Calculated properties

Within GGA-PBEsol, zincblende gallium(III) arsenide (+3% biaxial strain in the (001) plane, other dimensions held) (remark: without LO-TO splitting) is found to have a highest phonon wavenumber at q = 0 (without LO–TO splitting) of 244 1/cm. Experiment gives unstrained GaAs (F-43m) a highest zone-centre phonon of 268.2 cm⁻¹ (far-infrared ellipsometry).